Calculated properties

We ran DFT (PBE) on the (11$\bar{2}$0) surface plane of ScTiCN [R3m, rhombohedral] (9.4 Å film) and found that its WF is 3.48 eV.
When an atomically thin sheet of ordered Al$_{0.75}$Ga$_{0.25}$Se$_{0.5}$S$_{0.5}$ is calculated with DFT (PBE), the E$_{mix}$ (reference: Al$_{2}$SeS and Ga$_{2}$SeS sheets of the same type) is 6.202 meV per atom.
When the (001) surface plane of Zintl phase NaTl (7.5 Å film) is calculated with PET-MAD-S 1.6 (machine-learned potential), the E$_{surf}$ is 0.44 J m⁻².
When the (110) surface of HgTe [F-43m] (13.8 Å film) is calculated with r2SCAN+D4 (remark: doubtful: it includes the strain energy of another functional's geometry), the E$_{surf}$ is 0.23 J m⁻².
We ran PBE0 on LaLuZr2O7 [Imma] (remark: doubtful: it includes the strain energy of another functional's geometry) and found that its mixing energy relative to La$_{2}$Zr$_{2}$O$_{7}$ and Lu$_{2}$Zr$_{2}$O$_{7}$ in the Fd$\bar{3}$m structure is 5.854 meV per atom.
We ran r2SCAN meta-GGA on a neutral As vacancy (site 2 of 6) in In2Al5PAs6 [P1] (28-atom cell) (remark: doubtful: the moment doesn't fit the electron count, so bands are partly filled on this k-mesh) and found that its total magnetization of the cell is 0.532 Bohr magnetons and its largest on-site spin moment is 0.045 Bohr magnetons.
We ran HSE06 hybrid DFT on BaNCSCl [P2$_{1}$/m, monoclinic] and found that its calculated bandgap is 5.20 eV.
Measurements on GeS (Pnma) find a band gap of 1.6 eV (nanostructure, 60 layers, absorption edge). When an atomically thin sheet of α-GeS (1 layer) is calculated with rev-vdW-DF2, the calculated bandgap is 1.59 eV.
We ran rev-vdW-DF2 on an atomically thin sheet of AlSe [C2/m, monoclinic] (1 layer) and found that its ionization potential is 5.35 eV.
When Zn substituting for Li in ScLiSn [F-43m] (1 in 8) is calculated with revPBE, the DOS within ~0.4 eV of E$_{F}$ is 0.266 states/eV per atom.
Measurements on Au (Fm-3m) find a mean surface energy of 1.4 J/m² (solid-vapor). When the (100) surface plane of Au [I4/mmm, tetragonal] (5.1 Å film) is calculated with DFT-LDA, the E$_{surf}$ is 1.55 J m⁻².
When Co (fcc, Fm-3m) is measured, the work function is 5 eV. We ran DFT (PBE) on the (001) surface plane of fcc Co (5.3 Å film) and found that its WF is 4.69 eV.
When Sb2Se2Te [R3m] is calculated with vdW-DF-cx, the calculated bandgap is 0.46 eV.
When the (001) surface of Pt2Ni3Cu [P2/m] (18.7 Å film) is calculated with DFT-LDA, the mean NN distance is 2.501 Å, the slab thickness d between the centres of the outermost atoms is 16.59 Å and the shortest nearest-neighbor distance is 2.477 Å.
We ran DFT-LDA on the (10-10) surface of w-BN [P63mc] (8.9 Å film) (remark: doubtful: it includes the strain energy of another functional's geometry) and found that its E$_{surf}$ is 2.48 J m⁻².
When Al substituting for Cd in CdHgSeTe [P3m1] (1 in 9) is calculated with DFT (PBE), the energy of substitution is -0.19 eV.
When the (100) surface plane of In$_{3}$PAsSb [Imm2, orthorhombic] (11.1 Å film) is calculated with DFT (PBEsol), the ionization potential is 4.60 eV.
We ran HSE06@PBE on a (100)-oriented film of TaPO$_{5}$ (about 10 Å thick (on the ordered crystal's own axes), with S for the outermost O) and found that its calculated bandgap is 2.82 eV.
We ran DFT (PBEsol) on a neutral Al-on-Si antisite defect ($\mathrm{Al_{Si}}$) in Ba$_{3}$Al$_{2}$Si$_{2}$ [Immm, orthorhombic] (35-atom cell) and found that its DOS within ~0.4 eV of E$_{F}$ is 0.577 states/eV per atom.
When a P atom occupying a N lattice site ($\mathrm{P_{N}}$) (next to 2 Hf and 4 Zr) in ordered Hf$_{0.25}$Zr$_{0.75}$N [Cmmm, orthorhombic] (25% P) is calculated with r2SCAN meta-GGA, the length of lattice vector a is 6.786 Å, the cell parameter along the b axis is 9.553 Å, the c lattice constant is 3.339 Å, the average distance from the dopant site to its 6 nearest neighbors is 2.523 Å and the volumetric strain based on volume per atom is 13.41 %.
When a (110)-oriented film of CoFe (about 8 Å thick) is calculated with RPBE, the DOS within ~0.2 eV of E$_{F}$ is 0.605 states/eV per atom, the electron spin polarization in an energy window around E$_{F}$ is -55.34 % and the largest on-site spin moment is 2.901 Bohr magnetons.
We ran DFT (PBE) on the (110) surface plane of RuCuAl$_{2}$ [Cmme, orthorhombic] (4.3 Å film) (remark: doubtful: it includes the strain energy of another functional's geometry) and found that its E$_{surf}$ is 1.56 J m⁻².
We ran DFT-LDA on the (001) surface of TiB [Pnma] (4.5 Å film) and found that its WF is 4.06 eV.
We ran PET-OMAD-S (machine-learned potential) on the (010) surface plane of ordered AlP$_{0.5}$As$_{0.25}$Sb$_{0.25}$ [Cm, monoclinic] (4.1 Å film) and found that its E$_{surf}$ is 0.66 J m⁻².